crystal; symmetry; system; functional; V/N [Å^3/atom]; experiment
InGa2AlSb4; Cm; at 6 GPa; DFT-PBEsol; 27.3; -
zinc-blende SiGe; -; -; GFN1-xTB (tight binding); 23.1; -
EuNi4B (europium nickel boride); P6/mmm; -; PBE+U; 12.9; -
WTiV2O8 (tungsten titanium vanadium oxide); Pm; -; DFT-r2SCAN; 10.5; -
ZrTiN2Cl2; Pmm2; -; r2SCAN+rVV10; 18.1; -
WC-type tantalum nitride; -; -; DFT-PBE; 10.9; volume = 10.78 Å³/atom (diffraction)
Ga4N3P; P3m1; -; PET-OMat-S (machine-learned potential); 13.7; -
SrCaZr2O6; Fm-3m; -; SCAN; 14.1; -
MnFeC2O6; R-3; -; DFT-PBE; 10.3; -
MgCo6P4 (magnesium cobalt phosphide); P-6m2; -; DFT-r2SCAN; 11.1; volume = 11.62 Å³/atom (diffraction)
PbCd2S3 (lead cadmium sulfide); Imm2; -; DFT-PBEsol; 27.5; -
Ge11Sn; P3m1; -; DFT (LDA); 23.2; -
GaAl2BP4; Pm; -; DFT-PBE; 18.4; -
AlB2-type tantalum diboride; P6/mmm; -; DFT-PBEsol; 9.0; volume = 8.98 Å³/atom (diffraction)
Fe5Pt2Ni3 intermetallic; P4/mmm; biaxially strained by -1% in the (001) plane; DFT-PBEsol; 11.8; -
SiZr2NbO8; P-4m2; -; MACE-MPA-0 (machine-learned potential); 10.9; -